* Ca$_2$SbCl (11$\bar{2}$0) (P3m1), 4.6 Å slab: DFT-PBEsol conduction band minimum below the vacuum level 2.8 eV
* CuPt-ordered Ga$_{0.5}$Al$_{0.5}$As (11$\bar{2}$0), 12.1 Å slab: MS2 (remark: doubtful: it includes the strain energy of another functional's geometry) surface energy σ 0.8 J m-2
* TiIrO$_4$ (010) (Cmmm), 9.7 Å slab: revPBE (remark: doubtful: it includes the strain energy of another functional's geometry) surface energy σ 0.7 J m-2
* ordered Hf$_{0.5}$Ti$_{0.5}$N (010) (C2/m), 7.7 Å slab: DFT (LDA) surface energy σ 3.3 J m-2
* CoPt (001) (Pmma), 18.2 Å slab: DFT-PBEsol work function 5.4 eV
* BaAl$_2$Te$_4$ (100) (I422), 16.9 Å slab: PBE+D4 theoretical smallest valence-to-conduction band gap at the same k-point 1.697 eV
* pyrophanite (MnTiO$_3$) (R$\bar{3}$), substitutional vanadium impurity at the Ti site, 1 out of 8: DFT-PBE cell spin magnetic moment 0.999 μB, maximum atom-resolved spin moment 4.303 μB
* InC (Fm-3m), neutral In interstitial, 32-atom cell: DFT-PBEsol D(E) averaged from about 0.4 eV below to about 0.4 eV above E$_F$ 0.470 states/eV per atom
* Pd (Fm-3m): DFT-PBEsol volume 15 A^3/atom; vs experiment: volume = 14.75 Å³/atom (diffraction)
* ordered Ge$_{0.75}$Si$_{0.25}$ (100) (C2/m), 19.5 Å film with H-terminated surfaces: r²SCAN+rVV10 conduction band minimum below the vacuum level 3.6 eV
* cotunnite-type CaH$_2$ (010) (Pnma), 3.5 Å slab: DFT (LDA) theoretical VBM–CBM gap 3.3 eV
* Hf$_3$Zr$_4$TaS$_{16}$ (P3m1): PBE+D3(BJ) mass per unit volume 5.195 g cm⁻³, mean nearest-neighbor separation 2.537 angstrom, a 3.581 angstrom, c lattice constant 45.88 angstrom, average distance from Hf to its 6 nearest neighbors 2.532 angstrom, average distance from Ta to its 6 nearest neighbors 2.515 angstrom